First-principles data

- D022 TaNi3 (I4/mmm): PET-OMat-S (machine-learned potential) (remark: without LO-TO splitting) highest optical phonon frequency at Γ 243 cm^-1
- Ti-Zn-Ga compound Ti2ZnGa5 (Cmmm, orthorhombic): HSE06 (remark: without LO-TO splitting) highest optical phonon frequency at Γ 277 cm^-1
- Sr2AlNbO6 (Fm-3m), +1% biaxial strain in the (110) plane, other dimensions held: r2SCAN (remark: without LO-TO splitting) highest optical phonon frequency at Γ 826 cm^-1
- tantalum tungsten rhenium phosphide TaWRe2P4 (Fmm2, orthorhombic): PBEsol (remark: without LO-TO splitting) highest optical phonon frequency at Γ 433 cm^-1
- PtAu3 (C2/m), +2.4% biaxial strain in the (001) plane, other dimensions held: EAM (force field) (remark: without LO-TO splitting) highest optical phonon frequency at Γ 113 cm^-1
- CdZn3Se3Te (Cm), +3% uniaxial strain along [001]: PBEsol (remark: without LO-TO splitting) highest optical phonon frequency at Γ 201 cm^-1
- rutile MoO2 (P42/mnm), +3.6% shear strain between [110] and [001]: r2SCAN (remark: without LO-TO splitting) highest optical phonon frequency at Γ 604 cm^-1; vs experiment: MoO2 (monoclinic, P21/c): highest zone-centre phonon = 740 cm⁻¹ (film, Raman spectroscopy)
- indium selenide In2Se (Cmcm, orthorhombic): r2SCAN (remark: without LO-TO splitting) highest optical phonon frequency at Γ 132 cm^-1
- Sr2TeI2 (P-3m1, trigonal), ε_biax = +2% in the (0001) plane, all other strains zero: rVV10 (remark: without LO-TO splitting) highest optical phonon frequency at Γ 142 cm^-1
- Ba-Mg-Au compound BaMgAu2 (R-3m, rhombohedral): HSE06 (remark: without LO-TO splitting) highest optical phonon frequency at Γ 237 cm^-1
- Mg2NF (I4_1/amd, tetragonal), ε_biax = -2% in the (110) plane: PBEsol (remark: without LO-TO splitting) highest optical phonon frequency at Γ 592 cm^-1
- francium potassium iodide FrKI2 (R-3m, rhombohedral), ε_biax = +3% in the (0001) plane: PBEsol (remark: without LO-TO splitting) highest optical phonon frequency at Γ 95 cm^-1